Calculated properties

Within HSE, Cs4 F3 H1 [Pm-3m] is found to have a computed largest energy gap near the Fermi level of 3.951 eV and a computed HOMO-LUMO energy gap ΔEHL of 3.951 eV.

Measurements on RbHgSbSe3 (P21/c) find an optical gap of 1.7 eV (roughly, at an unstated temperature, by diffuse reflectance). Within HSE, RbHgSbSe3 [P21/c] is found to have a computed largest energy gap near the Fermi level of 1.845 eV and a computed HOMO-LUMO energy gap ΔEHL of 1.845 eV.